DFT results

When InLiSSe (space group I2_12_12_1, orthorhombic) (-3% uniaxial strain along [100]) is calculated with DFT-PBEsol, the cell volume per atom is 23.8 Å^3/atom. We ran DFT (LDA) on Rb4SeTe (space group R-3m, rhombohedral) (-1.2% biaxial strain in the (11-20) plane) and found that its cell volume per atom is 42.7 Å^3/atom. We ran CHGNet 0.3.0 (machine-learned potential) on AlIn3As3Sb (space group Pmm2, orthorhombic) and found that its cell volume per atom is 29.1 Å^3/atom. When GaAlNa2Se4 (space group I-42m, tetragonal) is calculated with DFT-PBEsol, the cell volume per atom is 22.4 Å^3/atom. We ran AM05 on HfHgF6 (space group R-3, rhombohedral) (remark: doubtful: it relaxed to a cell whose proportions differ from the given one's by over 8%) and found that its cell volume per atom is 15.1 Å^3/atom. Experiment gives PtGe (Pnma) a volume of 16.14 Å³/atom (diffraction). When orthorhombic platinum monogermanide is calculated with HSE12s, the cell volume per atom is 16.2 Å^3/atom. We ran DFT-PBEsol on Fe2SrS4 (space group I4/m, tetragonal) and found that its cell volume per atom is 19.3 Å^3/atom. We ran vdW-DF2 on Au2CS3 (space group P2_1/m, monoclinic) (remark: doubtful: it relaxed to a cell whose proportions differ from the given one's by over 8%) and found that its cell volume per atom is 24.2 Å^3/atom. We ran DFT-r2SCAN on Al4InSb5 (space group I-4, tetragonal) and found that its cell volume per atom is 30.5 Å^3/atom. We ran DFT-PBEsol on WScBe2S3O3 (space group P1, triclinic) and found that its cell volume per atom is 13.0 Å^3/atom. We ran SCAN on TiRhCuSn (space group F-43m) and found that its cell volume per atom is 15.2 Å^3/atom. When Al2PtV (space group P4/mmm, tetragonal) is calculated with SCAN, the cell volume per atom is 13.9 Å^3/atom. When SnHfO4 (space group Cmmm, orthorhombic) is calculated with DFT-PBEsol, the cell volume per atom is 12.4 Å^3/atom. When delafossite CoPtO2 is calculated with PET-MAD-S 1.6 (machine-learned potential), the cell volume per atom is 10.2 Å^3/atom. We ran SOGGA on AlHfSc (space group P4/nmm, tetragonal) and found that its cell volume per atom is 21.3 Å^3/atom. We ran DFT (LDA) on InSr2BaO (space group P4/mmm, tetragonal) and found that its cell volume per atom is 27.6 Å^3/atom. We ran DFT-HSE06 on Ca2RuZn3 (space group R-3m) and found that its cell volume per atom is 19.1 Å^3/atom. When BeRb2Cs2AsP (space group R3m, rhombohedral) (+0.75% biaxial strain in the (0001) plane) is calculated with PET-OMat-S (machine-learned potential), the cell volume per atom is 41.3 Å^3/atom. When PtSrGe3 (space group Fmm2, orthorhombic) is calculated with HSEsol, the cell volume per atom is 20.0 Å^3/atom. We ran DFT-HSE06 on Ga3AsS2 (space group Immm, orthorhombic) and found that its cell volume per atom is 18.1 Å^3/atom. We ran PET-MAD-S 1.6 (machine-learned potential) on Ag3Zr6Ti2Hf (space group Cmmm, orthorhombic) (remark: doubtful: it relaxed to a cell whose proportions differ from the given one's by over 8%) and found that its cell volume per atom is 20.8 Å^3/atom. When HfTi2SnC4 (space group P3m1) is calculated with DFT-PBEsol, the cell volume per atom is 14.0 Å^3/atom. We ran SCAN on zirconium dialuminide (space group P6/mmm, hexagonal) and found that its cell volume per atom is 17.9 Å^3/atom. When Ga3AlAsSb3 (space group Pmm2) is calculated with DFT-PBEsol, the cell volume per atom is 27.1 Å^3/atom.